First-principles data

Within r²SCAN, the (001) face of CuCo₂As₂O₈ (P1̄, triclinic) (film thickness 6.2 Å) is found to have an electron affinity (EA) of 6.2 eV.

The (001) face of NbSeI (F4̄3m, cubic) (film thickness 10.7 Å) was studied in r²SCAN, where its theoretical direct gap E_g,dir equals 0.626 eV.

CaZn₂Al₂ (P4/nmm, tetragonal) was studied in GGA-PBEsol, where its DOS within ~0.4 eV of E_F equals 0.346 states/eV per atom.

Mg₂SeIBr (C2/m, monoclinic) was studied in PBEsol+D3(BJ), where its formation energy per atom equals -1.5 eV per atom.

The (001) face of Co₂Ni (I4₁/amd, tetragonal) (film thickness 20.7 Å) was studied in HSE (remark: doubtful: the run may have ended in a false, metastable or unconverged electronic or spin state), where its DOS within ~0.2 eV of E_F equals 0.279 states/eV per atom, its degree of spin polarisation around E_F equals -14.85 % and its largest on-site spin moment equals 2.182 Bohr magnetons.

Within GGA-PBEsol, Sc2RuZn2 (I4/mmm) (remark: doubtful) is found to have a DOS within ~0.2 eV of E_F of 0.315 states/eV per atom.

Within HSE, a neutral missing W atom (v_W) in SrW₄O₁₂ (Im3̄m, cubic) (supercell of 34 atoms) is found to have a DOS within ~0.4 eV of E_F of 0.206 states/eV per atom.

Within r²SCAN, neutral Ge on the Si site (Ge_Si) (site 4 of 5) in GeSi₁₁ (P31m, trigonal) (supercell size: 36 atoms, chemical potential limit: Si-rich) is found to have a formation energy E_f of -0.2 eV.

An isolated sheet of Pb₅SnSe₆ (Amm2, orthorhombic) (1L) was studied in r2SCAN+rVV10, where its theoretical band gap equals 1.5 eV.

Within HSE, Mo3VSe4Te4 (P1) is found to have a DOS within ~0.4 eV of E_F of 0.266 states/eV per atom, a degree of spin polarisation around E_F of -10.51 % and a largest on-site spin moment of 1.463 Bohr magnetons.

W-site Mg (Mg_W) in ε-W₂C (substituted fraction x = 1/18) was studied in rev-vdW-DF2 (remark: doubtful: it includes the strain energy of another functional's geometry), where its substitution energy E_sub equals 0.1 eV.

The (001) face of La₂Sb (Pnma, orthorhombic) (film thickness 15.7 Å) was studied in HSE12 (remark: doubtful: it includes the strain energy of another functional's geometry), where its surface energy σ equals 0.8 J/m^2.

Within HISS, a neutral Rh-on-Sc antisite in ScRh3C (Pm-3m) (35-atom cell) (remark: doubtful: the moment doesn't fit the electron count, so bands are partly filled on this k-mesh) is found to have a theoretical energy gap between occupied and unoccupied states of 0.000 eV, a net μ_spin per cell of 2.75 Bohr magnetons and a largest on-site spin moment of 1.740 Bohr magnetons.

Within mTASK, ordered Cd₀.₅Zn₀.₅Se (Pmn2₁, orthorhombic) is found to have an average electron effective mass of 0.16 m_e.

The (010) face of SrHOBr (C2/m, monoclinic) (film thickness 10.6 Å) was studied in GGA-PBEsol, where its electron affinity (EA) equals 1.8 eV.

Within PBEsol+DMFT, CrPdAu₂ (P4/mmm, tetragonal) is found to have a largest long-lived d-shell local moment in the paramagnetic state of 4.372 Bohr magnetons and an instantaneous d-shell moment (maximum over sites) of 4.451 Bohr magnetons.

The (110) surface of Sc5Pt4Zn (P4/mmm) (9.4 Å film) was studied in optB88-vdW, where its WF equals 3.2 eV.

Within HSE, CuCNS (P6₃mc, hexagonal) is found to have a theoretical largest E_g near the Fermi energy of 3.229 eV and a theoretical energy gap between occupied and unoccupied states of 3.229 eV. Experimentally, CuCNS (P63mc) has a band gap of 3.6 eV.

Ca₃Ag₄Al₇ (P1̄, triclinic) was studied in r²SCAN, where its a-axis length equals 4.385 Å, its b lattice parameter equals 8.310 Å and its length of lattice vector c equals 8.612 Å.

Neutral interstitial Ti (Tiᵢ) in Zr₂TiN (Immm, orthorhombic) (supercell of 36 atoms) was studied in HSE, where its DOS within ~0.4 eV of E_F equals 0.504 states/eV per atom.

Within PET-OMAD-S (machine-learned potential), a neutral Sb vacancy (site 1 of 4) in InGa6As3Sb4 (Imm2) (28-atom cell, from the pure elements) is found to have a formation energy E_f of 1.8 eV.

Au-site vanadium in A15 Ta₃Au (substituted fraction x = 1/8) was studied in r2SCAN+rVV10, where its DOS within ~0.4 eV of E_F equals 0.963 states/eV per atom.

Within r2SCAN+rVV10, a neutral P vacancy (site 3 of 5) in In7GaP5As3 (P3m1) (48-atom cell) (remark: doubtful: the moment doesn't fit the electron count, so bands are partly filled on this k-mesh) is found to have a net μ_spin per cell of 0.875 Bohr magnetons and a largest on-site spin moment of 0.073 Bohr magnetons.

Within HSE, the (001) surface of Cs3H2F (Immm) (13.0 Å film) is found to have an electron affinity (EA) of 0.6 eV.